Cs2LiLuCl6 (space group R-3m) (+2.4% uniaxial strain along [11-20]) was studied in LDA, where its average volume per atom equals 26.2 A^3/atom. In2SeS (space group P-6m2) (+0.75% biaxial strain in the (0001) plane) was studied in PET-OMat-S+D3(BJ) (machine-learned potential), where its average volume per atom equals 28.1 A^3/atom. ruthenium niobium oxide (RuNbO$_4$) (space group Cmmm) was studied in SevenNet-l3i5 (machine-learned potential), where its average volume per atom equals 11.5 A^3/atom. Within MACE-MPA-0 (machine-learned potential), ordered Cu$_2$Sn$_{0.5}$Si$_{0.5}$O$_4$ (space group P2/m) is found to have an average volume per atom of 10.7 A^3/atom. tantalum tungsten molybdenum nitride (TaWMoN$_3$) (space group R3) (-0.75% biaxial strain in the (0001) plane) was studied in PET-MAD-S 1.6 (machine-learned potential), where its average volume per atom equals 10.2 A^3/atom. Within GFN1-xTB (tight binding), beta-Si3N4 (space group P63/m) (+1% biaxial strain in the (0001) plane) is found to have an average volume per atom of 11.5 A^3/atom. As measured, unstrained Si3N4 (P63/m) has a volume of 10.39 Å³/atom (150 K, diffraction). tantalum germanide (TaGe$_2$) (space group I4/mmm) was studied in PBE, where its average volume per atom equals 16.5 A^3/atom. In experiments on TaGe2 (P6222), the volume is 15.79 Å³/atom (diffraction). In2Ga3P2As3 (space group Cm) (+1.5% biaxial strain in the (010) plane) was studied in PBEsol, where its average volume per atom equals 24.1 A^3/atom. yttrium scandium tantalum oxide (YScTa$_2$O$_8$) (space group P2) was studied in LDA, where its average volume per atom equals 11.2 A^3/atom. titanium cobalt nickel silicide (Ti$_4$CoNi$_3$Si$_4$) (space group Pm) (+1% biaxial strain in the (001) plane) was studied in LDA, where its average volume per atom equals 12.5 A^3/atom. CaHfFe$_4$ intermetallic (space group P-6m2) (no spin) was studied in PBE (remark: doubtful), where its average volume per atom equals 14.1 A^3/atom. strontium copper arsenide (SrCu$_2$As$_2$) (space group P-3m1) was studied in SevenNet-l3i5 (machine-learned potential), where its average volume per atom equals 21.3 A^3/atom. NaTi2CAs (space group P4mm) (-2.4% uniaxial strain along [100]) was studied in RPBE, where its average volume per atom equals 20.3 A^3/atom. 1T-PtSe2 (space group P-3m1) was studied in LDA, where its average volume per atom equals 19.3 A^3/atom. Experiment gives PtSe2 (P-3m1) a volume of 20.18 Å³/atom (diffraction). WMoS2Se2 (space group P-6m2) (+1% biaxial strain in the (0001) plane) was studied in GFN1-xTB (tight binding) (remark: doubtful: it relaxed to a cell whose proportions differ from the given one's by over 8%), where its average volume per atom equals 18.5 A^3/atom. MoSSe (space group Cm) (+0.5% biaxial strain in the (100) plane) was studied in PBE+D3(BJ), where its average volume per atom equals 18.7 A^3/atom. Within PBE, erbium manganese silicide (Er$_3$Mn$_4$Si$_4$) (space group Immm) is found to have an average volume per atom of 16.6 A^3/atom. Within r2SCAN, ordered Sn$_{0.5}$Ge$_{0.5}$ (space group P6$_3$mc) is found to have an average volume per atom of 28.8 A^3/atom. titanium tantalum nitride (TiTaN$_2$) (space group P-3m1) was studied in PET-OMat-S (machine-learned potential), where its average volume per atom equals 10.5 A^3/atom. Within PBEsol, zirconium niobium titanium silicide (ZrNbTi$_2$Si$_4$) (space group Pmmm) (at 2.5 GPa) is found to have an average volume per atom of 15.1 A^3/atom. Within PBE, TlVCSn (space group P3m1) is found to have an average volume per atom of 20.8 A^3/atom. Within GFN1-xTB (tight binding), SiGeC14 (space group Imm2) (+1.5% biaxial strain in the (001) plane) is found to have an average volume per atom of 7.2 A^3/atom. Ti$_2$Mo$_2$CN (space group I-4m2) (+2.4% biaxial strain in the (100) plane) was studied in r2SCAN, where its average volume per atom equals 13.1 A^3/atom. Within PBEsol, HfGeO$_4$ (space group P-4m2) is found to have an average volume per atom of 10.4 A^3/atom. Experiment gives HfGeO4 (I41/a) a volume of 10.34 Å³/atom (diffraction).